Computed values

1. SrGa2Al4 in Cmmm: LDA mean atomic volume 19.1 Å3/atom
2. In5Sn in Cmmm: MACE-MPA-0 (machine-learned potential) (remark: doubtful: it relaxed to a cell whose proportions differ from the given one's by over 8%) bulk modulus B_0 31 GPa
3. Cs5H4F in No. 166: r²SCAN (remark: doubtful) effective mass of electrons 0.60 m₀
4. HgIn2PbBr4 in No. 12: HISS+SOC calculated band gap 1.56 eV
5. RbKO2 in C2/c, +2.25% uniaxial strain along [001], other dimensions held: PBEsol strain energy per atom 1.484 meV per atom, uniaxial stress (tension positive) 1.044 GPa
6. Ti3CoIr2Al6 in No. 65, at 20 GPa: PBEsol lowest ω_opt(Γ) (< 0 if imaginary) 124.2 cm⁻¹
7. SrMgGa3 in No. 119: HSE12 bulk modulus B_0 50 GPa
8. chalcopyrite AgAlS2, -1% uniaxial strain along [001]: r²SCAN a 5.753 Å, lattice constant c 10.24 Å, ρ 3.899 g cm⁻³, average distance from each atom to its closest neighbor 2.335 Å, shortest S nearest-neighbour distance 2.257 Å, largest S–ligand distance in the first coordination shell 2.567 Å; vs measured: unstrained AgAlS2 (chalcopyrite, I-42d): a = 5.707, c = 10.28 Å (298 K), density = 3.94 g/cm³
9. Zr3AlC in No. 221: LDA bulk modulus B_0 151 GPa
10. NbMoSi in Fmmm: optB88-vdW density of states within about 0.2 eV of the Fermi energy 0.848 states/eV per atom
11. TaTi3 in I4/mmm, on the lattice of TaAl3: PBEsol density of states within about 0.2 eV of the Fermi energy 1.468 states/eV per atom, mean magnitude of the group velocity on the Fermi surface 2.758 10⁵ m/s, directionally averaged bare plasma frequency 5.377 eV, intraband plasma frequency ω_p (E ∥ ab) 4.896 eV, intraband plasma energy for polarisation parallel to the c axis 6.227 eV, ρ_0λ averaged over transport directions 6.342 10⁻¹⁶ Ω m²
12. BaLaAuS2Se in Cmcm: r2SCAN+D4 formation energy -1.89 eV per atom
13. tetragonal SiS2 in No. 122: r²SCAN (remark: without LO-TO splitting) highest optical phonon frequency at Γ 546 cm⁻¹; vs measured: SiS2 (bulk chain structure of edge-sharing tetrahedra, Ibam): highest zone-centre phonon = 630 cm⁻¹ (Raman)
14. SrCa5Te6 in C2/m: r²SCAN (remark: doubtful) effective mass of electrons 0.36 m₀
15. RuCo4Al5 in No. 123: MACE-MPA-0 (machine-learned potential) bulk modulus B_0 187 GPa
16. Zr2O in No. 164: HSE06 density of states within about 0.2 eV of the Fermi energy 0.231 states/eV per atom, mean magnitude of the group velocity on the Fermi surface 7.057 10⁵ m/s
17. HfPdIn2 in No. 123: HSE06 density of states within about 0.2 eV of the Fermi energy 0.307 states/eV per atom, mean magnitude of the group velocity on the Fermi surface 7.464 10⁵ m/s
18. TiPtS3Se in No. 156: r2SCAN+D3(BJ) (remark: doubtful: the gap is so narrow that the bands may be crossed or inverted) calculated smallest valence-to-conduction band gap at the same k-point 0.283 eV
19. ordered W0.75Mo0.25C in No. 25: PET-OMat-S (machine-learned potential) mean atomic volume 10.5 Å3/atom
20. SrMgSi in P42/mmc: SevenNet-0 (machine-learned potential) bulk modulus B_0 42 GPa
21. ordered Cd0.5Hg0.5PbS0.5Te1.5 in No. 6: PBEsol mean atomic volume 35.3 Å3/atom
22. ordered In0.375Ga0.625P in No. 156: PBEsol calculated smallest valence-to-conduction band gap at the same k-point 0.625 eV
23. MnC2N2S2 in P-1: r2SCAN+rVV10 maximum spin magnetic moment on a single atom 4.150 μ_B; vs measured: MnC2N2S2 (C2/m): ordered moment = 4.02 μB (for Mn, 1.5 K, neutron powder diffraction)
24. Hf2Ti3N4 in No. 164: PBEsol density of states within about 0.2 eV of the Fermi energy 0.521 states/eV per atom, Voigt–Reuss–Hill shear modulus 128.3 GPa, VRH Young's modulus 326.8 GPa, elastic stiffness constant C11 458.6 GPa, elastic stiffness constant C12 113.9 GPa, elastic stiffness constant C13 147.3 GPa
25. TiRuTe in F-43m: r²SCAN lowest ω_opt(Γ) (< 0 if imaginary) 207.1 cm⁻¹, ε_∞ (isotropic average) 17.19, isotropic average of the lattice thermal conductivity tensor at 300 K 19.44 W/m·K, lattice thermal conductivity (κ_xx + κ_yy + κ_zz)/3 at 300 K with one isotope per element 20.74 W/m·K, mean long-wavelength refractive index 4.146, signed birefringence (n_ε − n_ω) 0.000
26. Na2ZrCl6 in I4/m: r²SCAN ε_∞ (isotropic average) 2.768, mean long-wavelength refractive index 1.664, signed birefringence (n_ε − n_ω) 0.018
27. MoTi3CN in No. 38: HSE06 lowest ω_opt(Γ) (< 0 if imaginary) 36.73 cm⁻¹
28. LiGaS2 in No. 115: PBEsol mean atomic volume 19.4 Å3/atom; vs measured: LiGaS2 (Pna21): volume = 20.01 Å³/atom (diffraction)
29. MoPtAl2 in No. 123: HSE06 (remark: doubtful: differences from other cells or methods may come from unequal k-meshes, smearings or other settings) Voigt–Reuss–Hill shear modulus 82.58 GPa, VRH Young's modulus 217.4 GPa, elastic stiffness constant C11 288.7 GPa, elastic stiffness constant C12 182.8 GPa, elastic stiffness constant C13 139.5 GPa, elastic stiffness constant C33 278.4 GPa
30. Ti2TaZn in No. 123: r²SCAN (remark: doubtful: the cell is unstable against strain in DFT) elastic stiffness constant C11 97.39 GPa, elastic stiffness constant C12 194.7 GPa, elastic stiffness constant C13 117.3 GPa, elastic stiffness constant C33 130.3 GPa, elastic stiffness constant C44 74.45 GPa
31. MgSO4 in No. 31, on the lattice of CdSO4: r2SCANh calculated band gap 6.55 eV
32. HgCd2S2Se in No. 160: HISS+SOC calculated smallest valence-to-conduction band gap at the same k-point 1.214 eV, hole eff. mass (directional harmonic avg.) 0.264 m₀, Voigt–Reuss–Hill shear modulus 19.08 GPa, VRH Young's modulus 51.89 GPa, elastic stiffness constant C11 89.27 GPa, elastic stiffness constant C12 51.65 GPa